Within LDA, the (110) half-Heusler FeNbSb surface (10.5 Å film) (remark: doubtful: it includes the strain energy of another functional's geometry) is found to have a surface energy of 2.36 J/m2.
Within PBE, the (0001) NbC surface (P63/mmc, #194) (11.1 Å film) is found to have a surface energy of 1.81 J/m2. As measured, NbC (Fm-3m) has a mean surface energy of 2.35 J/m².
the (110) Pd surface (12.5 Å film) was studied in PBE, where its surface energy equals 1.64 J/m2. Measurements on Pd (fcc, Fm-3m) find a mean surface energy of 2.1 J/m².
Within r2SCAN+D3(BJ)-ATM, the (010) surface of Ta2O5 (Cmmm) (6.5 Å film) is found to have a surface energy of 0.93 J/m2.
the (311) antifluorite Li2O surface (12.6 Å film) was studied in rigid-ion Morse (force field), where its surface energy equals 1.45 J/m2.
the (100) Al2CoRu surface (P21, #4) (9.3 Å film) was studied in PBE (remark: doubtful: it includes the strain energy of another functional's geometry), where its surface energy equals 2.66 J/m2.
the (110) L10 CuAu surface (8.1 Å film) was studied in WC (remark: doubtful: it includes the strain energy of another functional's geometry), where its surface energy equals 1.38 J/m2.
The (10-10) surface of WN (P63mc) (7.5 Å film) was studied in MACE-MPA-0 (machine-learned potential), where its surface energy equals 1.59 J/m2.
Within r2SCAN, the (11-20) surface of SnSi2CGe2 (P3m1) (5.6 Å film) (remark: doubtful: it includes the strain energy of another functional's geometry) is found to have a surface energy of 1.21 J/m2.
the (11-20) Zn2Hg2BeTe5 surface (R3m, #160) (8.8 Å film) was studied in PBE, where its surface energy equals 0.11 J/m2.
Within LDA, the (100) monoclinic CoGe surface (5.8 Å film) (remark: doubtful: it includes the strain energy of another functional's geometry) is found to have a surface energy of 2.14 J/m2.
the (11-20) PbTaSe2 surface (P-6m2, #187) (5.1 Å film) was studied in AM05 (remark: doubtful: it includes the strain energy of another functional's geometry), where its surface energy equals 0.91 J/m2.
the (100) Mo2W surface (Fmmm, #69) (4.7 Å film) was studied in MACE-MPA-0 (machine-learned potential), where its surface energy equals 3.52 J/m2.
the (110) antifluorite Mg2Si surface (6.7 Å film) was studied in PBE+D3(BJ) (remark: doubtful: it includes the strain energy of another functional's geometry), where its surface energy equals 1.13 J/m2.
the (11-20) wurtzite CdTe surface (P63mc, #186) (4.6 Å film) was studied in PET-OMAD-S (machine-learned potential), where its surface energy equals 0.21 J/m2.
Within PBE, the (101) surface of RuNiSi4 (P4/mmm) (12.7 Å film) (remark: doubtful: it includes the strain energy of another functional's geometry) is found to have a surface energy of 1.01 J/m2.
Within PET-OMAD-S (machine-learned potential), the (10-10) surface of wurtzite GaN (P63mc) (5.5 Å film) is found to have a surface energy of 1.58 J/m2.
Within PBE, the (111) antifluorite Na2S surface (Fm-3m, #225) (11.3 Å film) (remark: doubtful: it includes the strain energy of another functional's geometry) is found to have a surface energy of 0.24 J/m2.
Within MACE-MPA-0 (machine-learned potential), the (001) HfTa2Si6 surface (C222, #21) (6.6 Å film) is found to have a surface energy of 1.95 J/m2.
Within LDA, the (100) LaSbTe surface (P4/nmm, #129) (10.9 Å film) (remark: doubtful: it includes the strain energy of another functional's geometry) is found to have a surface energy of 1.02 J/m2.
Within PET-OMat-S (machine-learned potential), the (100) surface of La3Sc (Imm2) (7.2 Å film) is found to have a surface energy of 0.72 J/m2.
Within PBEsol, the (11-20) surface of AuCuSnBi (P3m1) (4.4 Å film) is found to have a surface energy of 0.62 J/m2.
Within LDA, the (11-20) surface of CuPt-ordered Ga2AsSb (R3m) (8.3 Å film) (remark: doubtful: it includes the strain energy of another functional's geometry) is found to have a surface energy of 0.65 J/m2.
the (110) CdTi2 surface (I4/mmm, #139) (10.1 Å film) was studied in PET-OMat-S (machine-learned potential), where its surface energy equals 1.53 J/m2.
Within LDA, the (111) Fe surface (Fm-3m, #225) (21.6 Å film) (remark: doubtful: it includes the strain energy of another functional's geometry) is found to have a surface energy of 3.34 J/m2. In experiments on Fe (δ, Im-3m), the mean surface energy is 1.91 J/m² (at melting point, in argon, zero creep).
the (111) Pt surface (16.0 Å film) was studied in MACE-MPA-0 (machine-learned potential), where its surface energy equals 1.67 J/m2. Experimentally, Pt (Fm-3m) has a mean surface energy of 2.49 J/m² (by extrapolating the liquid's surface tension to 0 K).
Within r2SCAN, the (11-20) surface of Pb3C2Ge (P3m1) (7.8 Å film) is found to have a surface energy of 0.62 J/m2.
the (111) Cs2GeCl6 surface (Fm-3m, #225) (5.7 Å film) was studied in PBE (remark: doubtful: it includes the strain energy of another functional's geometry), where its surface energy equals 0.02 J/m2.
Within PBE, the (001) MnP-type NiSi surface (Pnma, #62) (13.8 Å film) (remark: doubtful: it includes the strain energy of another functional's geometry) is found to have a surface energy of 1.89 J/m2.
the (100) WNbO4 surface (Cmmm, #65) (7.0 Å film) was studied in LDA (remark: doubtful: it includes the strain energy of another functional's geometry), where its surface energy equals 1.84 J/m2.
the (11-20) RuRe surface (R-3m, #166) (9.5 Å film) was studied in LDA (VWN) (remark: doubtful: it includes the strain energy of another functional's geometry), where its surface energy equals 3.49 J/m2.
the (110) InSb surface (9.4 Å film) was studied in PET-OMAD-S (machine-learned potential), where its surface energy equals 0.42 J/m2.